Calculated properties

MgB4 [Pnma] by DFT-PBE -> average volume per atom 8.9 Å³/atom [observed: volume = 9.04 Å³/atom (diffraction)]
B2 RhY [Pm-3m] by DFT-PBEsol -> enthalpy of formation -0.80 eV per atom [observed: formation enthalpy = -152 kJ/mol (298 K, high temperature calorimetry)]
Ba3S7Zr2 [P42/mnm] by PBE0 -> computed minimum direct energy gap 2.38 eV [observed: band gap = 1.28 eV (single crystal, 295 K, photoluminescence peak)]
MgCr2O4 [Fd-3m] by revPBE+D3 -> enthalpy of formation -2.16 eV per atom [observed: formation enthalpy = -1784 kJ/mol, or -2.641 eV/atom (298.15 K, assessed experimental thermochemistry)]
C15 LuFe2 [Fd-3m] by vdW-DF3-opt2 -> spin moment at the Lu site 0.22 μB, spin moment at the Fe site 1.68 μB [observed: ordered moment = 1.7 μB (C15 cubic Laves, for Fe, neutron diffraction)]
S11Ta2Tl4 [P-1], lattice parameters and atomic positions from r2SCAN+rVV10 by G0W0 from r2SCAN -> computed energy gap 2.44 eV
Ca3Ga3TaSi2O14 [P321] by B3LYP -> lattice parameter a 8.218 Å, c-axis length 5.006 Å [observed: a = 8.112, c = 4.986 Å (diffraction)]
Ag2GeS3 [Cmc21] by revPBE+D3 -> lattice parameter a 11.429 Å, cell parameter along the b axis 7.041 Å, c-axis length 6.397 Å [observed: a = 11.791, b = 7.079, c = 6.344 Å (diffraction, on the paper's own axes)]
strontium gallium sulfide [Fddd] by DFT-HSE06 -> static relative permittivity 8.7 [observed: static permittivity = 14 (orthorhombic)]
CuHgO6Se2 [P21/c], r2SCAN-optimized structure by CAM-B3LYP -> computed minimum direct energy gap 7.03 eV
KClO4 [Pnma] by BLYP (remark: of the electrons alone, at long wavelengths) -> index of refraction (n) 1.46, birefringence Δn 0.00469 [observed: refractive index = 1.4717]
monoclinic KYbW by revPBE -> average volume per atom 14.1 Å³/atom
chalcopyrite LiGaTe2 [I-42d] by optB86b-vdW -> average volume per atom 29.9 Å³/atom
cubic lutetium(III) oxide by optB86b-vdW -> bulk modulus B0 157 GPa [observed: bulk modulus = 138.96 GPa (Mn2O3 type, polycrystal, 293 K, isothermal, 96% dense, resonance)]
RbTiO(PO4) [Pna21] by r2SCAN+D4 -> bulk modulus B0 92 GPa
Ca2AlNbO6 [P21/c] by RPBE (remark: of the electrons alone, at long wavelengths) -> index of refraction (n) 2.14, birefringence Δn 0.0178
paraelectric antimony sulfide iodide by HSE06, corrected for spin-orbit coupling -> computed energy gap 2.14 eV [observed: optical gap = 1.95 eV (paraelectric, 300 K, optical absorption edge)]
pentasilver orthoperiodate [R-3c], r2SCAN-optimized structure by DD-r2SCANH -> computed minimum direct energy gap 1.44 eV [observed: band gap = 1.4 eV (optical)]
Rh2VSn [I4/mmm] by AM05 -> magnetic moment 0.28 μB per atom
willemite (zinc orthosilicate) by MACE-MPA-0 (a learned potential that was trained on PBE), at its own relaxed structure and not DFT's -> enthalpy of formation -2.00 eV per atom [observed: formation enthalpy = -1636.7 kJ/mol (298 K)]
CdI2-type nickel ditelluride by revTPSS -> magnetic moment 0.00 μB per atom
BiO8Se2V [P21/c] by HSEsol -> computed energy gap 3.56 eV
half-Heusler NiSbTi by HSE06+D3 -> lattice parameter a 5.818 Å [observed: a = 5.878 Å (diffraction)]
monoclinic lanthanum orthovanadate by DFT-HSE06 -> enthalpy of formation -3.13 eV per atom